DFT results

At the hybrid DFT (HSE06) level, MgSe (space group I-43m) shows a calculated minimum vertical band gap of 3.986 eV and an optical transition energy (median) of 7.322 eV. Experimentally, MgSe (zinc blende, F-43m) has a band gap of 4.05 eV (300 K).

At the EAM (force field) level, Pt2Cu3Ti5 (space group P3m1) shows an average volume per atom of 15.3 Å³/atom.

According to r2SCAN+D3(BJ), C28H32CdO9 (space group C2) (external pressure of 1.5 GPa) has a lattice constant a of 29.14 angstrom, a lattice constant b of 5.430 angstrom, a length of lattice vector c of 7.470 angstrom, a mass per unit volume of 1.761 g/cm³, a ⟨dNN⟩ of 1.145 angstrom and a shortest bond length from Cd to its first coordination sphere of 2.227 angstrom. When C28H32CdO9 (C2) is measured, a = 28.998, b = 5.76, c = 8.162 Å (295 K, X-ray diffraction, on the paper's own axes).

According to DFT (PBEsol), MgMnTeO6 (space group P312) (at 6 GPa) (remark: not the ground state) has a lattice constant a of 4.929 angstrom, a length of lattice vector c of 4.410 angstrom, a mass per unit volume of 5.420 g/cm³, a ⟨dNN⟩ of 1.910 angstrom, a shortest bond length from Mg to its first coordination sphere of 2.099 angstrom and a largest Mg–ligand distance in the first coordination shell of 2.099 angstrom.

At the SCAN+rVV10 level, Pb3Cl4Br2 (space group P-3m1) (remark: doubtful) shows an orientationally averaged effective hole mass (harmonic average) of 2.189 m₀.

According to DFT (PBEsol), Rb2K2MgBi2 (space group R-3m) (on the lattice of Rb2K2CdBi2) has a calculated minimum vertical band gap of 0.388 eV.

At the DFT (r2SCAN) level, CdK2 (space group P6/mmm) shows an average volume per atom of 42.6 Å³/atom.

At the DFT (r2SCAN) level, ordered In0.75Al0.25P (space group R-3m) (+1.5% [0001] uniaxial strain) shows a calculated electronic band gap of 0.00 eV. As measured, In0.75Al0.25P (alloy, P63mc) has a band gap of 2.05 eV (nanostructure, 300 K, cathodoluminescence).

According to DFT (r2SCAN), epsilon-CoSi (+1% [111] uniaxial strain) has a calculated electronic band gap of 0.00 eV.

According to MACE-MPA-0 (machine-learned potential), K2O (space group Pnma) has a polycrystalline shear modulus in the Voigt-Reuss-Hill approximation of 11.12 GPa, a VRH-averaged elastic modulus E of 29.07 GPa, a ν_VRH of 0.307, a longitudinal acoustic velocity (polycrystalline average) of 4.083 km/s, a transverse acoustic velocity vT in polycrystalline form of 2.155 km/s and a Debye temperature ΘD from the average sound velocity of 256.9 K.

According to PET-OMAD-S (machine-learned potential), Bi4Mg4Ca3BaH4 (space group I4mm) has a polycrystalline shear modulus in the Voigt-Reuss-Hill approximation of 21.51 GPa, a VRH-averaged elastic modulus E of 53.89 GPa, an elastic modulus C11 of 67.33 GPa, an elastic modulus C12 of 24.96 GPa, an elastic modulus C13 of 24.31 GPa and an elastic modulus C33 of 48.95 GPa.

At the DFT (r2SCAN) level, CdAu5Pd6 (space group P2/m) (remark: without LO-TO splitting) shows a highest phonon wavenumber at q = 0 (without LO–TO splitting) of 185 1/cm.

At the MACE-MPA-0 (machine-learned potential) level, Ni5Mn2Si (space group Pbam) shows a polycrystalline shear modulus in the Voigt-Reuss-Hill approximation of 72.63 GPa, a VRH-averaged elastic modulus E of 192.2 GPa, a ν_VRH of 0.323, a longitudinal acoustic velocity (polycrystalline average) of 5.999 km/s, a transverse acoustic velocity vT in polycrystalline form of 3.066 km/s and a Debye temperature ΘD from the average sound velocity of 451.9 K.

According to hybrid DFT (HSE06), beta-SrGeP2O8 ((001) in-plane biaxial strain of +2.4%) has a calculated electronic band gap of 6.02 eV.

According to hybrid DFT (HSE06), HfScAs (space group P4/nmm) has a calculated electronic band gap of 0.00 eV.

At the hybrid DFT (HSE06) level, Cu3AlPt2TaTi (space group Pmm2) (remark: doubtful: it includes the strain energy of another functional's geometry) shows an E_f of -0.40 eV atom⁻¹.

According to SevenNet-0 (machine-learned potential), ZnAlMn2 (space group P4/mmm) has an E_f of -0.10 eV atom⁻¹.

At the DFT (PBEsol) level, PtCo2 (space group Fd-3m) (spins parallel) shows an average volume per atom of 12.0 Å³/atom.

At the optB88-vdW level, a sheet of Cs2O shows an ionization energy of 1.49 eV.

At the PBEsol+SOC level, IrNiCsCl6 (space group P312) (remark: doubtful) shows an orientationally averaged effective hole mass (harmonic average) of 7.276 m₀.

At the DFT (r2SCAN) level, ordered Si0.5Ge0.5 (space group P-6m2) (remark: without LO-TO splitting) shows a highest phonon wavenumber at q = 0 (without LO–TO splitting) of 469 1/cm. In the lab, Si0.5Ge0.5 (diamond-type random alloy, Fd-3m) shows a highest zone-centre phonon of 490 cm⁻¹ (film, 300 K, Raman scattering).

At the DFT (PBEsol) level, SnMnF6 (space group P-1) shows an E_f of -2.43 eV atom⁻¹.

At the DFT (r2SCAN) level, W2Ta (space group Fd-3m) shows a lattice constant a of 7.465 angstrom, a mass per unit volume of 17.52 g/cm³ and a ⟨dNN⟩ of 2.791 angstrom.

At the SOGGA level, InB3NP3 (space group Pm) (external pressure of 6 GPa) shows a 589 nm reflectivity of 43.07 %, a refractive index at 193 nm of 1.572 and an imaginary part of the refractive index at 193 nm of 2.381.

At the DFT (LDA) level, AlRu2Nb (space group P4/mmm) ((100) biaxial strain, ε∥ = -1.5%, ε⊥ = 0) shows a calculated electronic band gap of 0.00 eV.

According to rVV10, Al10WTi (space group P312) has a near-Fermi-level density of states (DOS, window half-width ≈ 0.4 eV) of 0.508 states/eV per atom and a near-EF spin polarization of -1.84 %.

At the SevenNet-0 (machine-learned potential) level, CdSr2H6 (space group P-3m1) shows an elastic modulus C44 of 24.68 GPa, a ν_VRH of 0.287, a longitudinal acoustic velocity (polycrystalline average) of 4.023 km/s, a transverse acoustic velocity vT in polycrystalline form of 2.198 km/s and a Debye temperature ΘD from the average sound velocity of 313.7 K.

At the DFT (PBEsol) level, Au3Pt4Cr (space group I4/mmm) (same cell size and shape as CrPt4Cu3) shows a magnetic moment per atom of 0.32 Bohr magnetons per atom.

At the vdW-DF-cx level, Sn2LaKO6 (space group P4/mmm) shows a polycrystalline shear modulus in the Voigt-Reuss-Hill approximation of 84.39 GPa, a VRH-averaged elastic modulus E of 212.8 GPa, an elastic modulus C11 of 286.0 GPa, an elastic modulus C12 of 69.31 GPa and an elastic modulus C13 of 83.03 GPa.

According to DFT (PBEsol), NbTi2N3 (space group Immm) ((010) in-plane biaxial strain of -1%) has a near-Fermi-level density of states (DOS, window half-width ≈ 0.2 eV) of 0.415 states/eV per atom, an E_strain of 4.988 meV atom⁻¹ and an avg. in-plane stress (+ = tension) of -8.166 GPa.

According to DFT (r2SCAN), SnRb2Br2I2 (space group I4/mmm) has an E_f of -1.48 eV atom⁻¹.

At the evGW0@r2SCAN level, HgI (space group I4/mmm) (-3% biaxial strain in the (001) plane, other dimensions held) shows a calculated minimum vertical band gap of 3.097 eV.